Calculated properties

With MACE-MPA-0+D3(BJ) (machine-learned potential), we obtain for Hg<sub>3</sub>S<sub>2</sub>Te<sub>2</sub>Zn (P3m1, no. 156) a formation energy per atom of -0.22 eV per atom.
Calculations on Fe<sub>4</sub>KRbSe<sub>4</sub> (P4/mmm, no. 123) (superlattice with a 1 + 1 repeat) with SOGGA (remark: doubtful: it includes the strain energy of another functional's geometry) yield a formation energy per atom of -0.46 eV per atom.
Calculations on FeLi<sub>2</sub>Nb<sub>2</sub>Pb<sub>2</sub>Ru (P-4m2, no. 115) (superlattice with a 1 + 1 repeat) with SevenNet-0+D3(BJ) (machine-learned potential) yield a formation energy per atom of 0.03 eV per atom.
Calculations on Fe<sub>2</sub>Mn (Fmmm, no. 69) with DFT-LDA (remark: doubtful: it includes the strain energy of another functional's geometry) yield a formation energy per atom of 0.07 eV per atom.
With AM05, we obtain for CoLa<sub>2</sub>Ni (P-3m1, no. 164) (superlattice with a 1 + 1 repeat) (remark: doubtful: it includes the strain energy of another functional's geometry) a formation energy per atom of -0.10 eV per atom.
Calculations on CaCu<sub>2</sub>Sn<sub>2</sub> (C2/m, no. 12) with optB88-vdW (remark: doubtful: it includes the strain energy of another functional's geometry) yield a formation energy per atom of -0.25 eV per atom.
With r2SCAN meta-GGA, we obtain for Cu3Au-type Ir<sub>3</sub>V a formation energy per atom of -0.53 eV per atom.
With GGA-PBEsol, we obtain for OTeU (P4/nmm, no. 129) a formation energy per atom of -2.02 eV per atom.
Calculations on NiScZn (Imma, no. 74) with GGA-PBEsol yield a formation energy per atom of -0.44 eV per atom.
Calculations on a 2D slab of Ga<sub>2</sub>Mg<sub>2</sub>S<sub>5</sub> with r²SCAN+D3(BJ) yield a formation energy per atom of -1.27 eV per atom.
With r2SCAN meta-GGA, we obtain for YScTi4Co2 (Pm) (1 + 1 superlattice) a formation energy per atom of -0.09 eV per atom.
Calculations on BeCu<sub>2</sub>S<sub>2</sub>Se<sub>2</sub>Si (Amm2, no. 38) (superlattice with a 3 + 3 repeat) with PET-MAD-S 1.6 (machine-learned potential) yield a formation energy per atom of -0.56 eV per atom.
Calculations on Ti2Tc2NiPdAl2 (P-4m2) (1 + 1 superlattice) with r2SCAN meta-GGA yield a formation energy per atom of -0.66 eV per atom.
With rSCAN, we obtain for Cu<sub>2</sub>MgS<sub>2</sub>Se<sub>2</sub>Sn (P2, no. 3) (superlattice with a 1 + 1 repeat) (remark: doubtful: it includes the strain energy of another functional's geometry) a formation energy per atom of -0.68 eV per atom.
With PET-MAD-S 1.6 (machine-learned potential), we obtain for Ag<sub>3</sub>Sn (Imm2, no. 44) a formation energy per atom of 0.04 eV per atom. In the lab, Ag3Sn (Pmmn) shows a formation enthalpy of -18.8 kJ/mol (extrapolated from measurements at 327 to 427 K, at 298 K, by electromotive force measurements).
With GGA-PBEsol, we obtain for Ba2CaMgPb2 (Pmc21) (1 + 1 superlattice) a formation energy per atom of -0.57 eV per atom.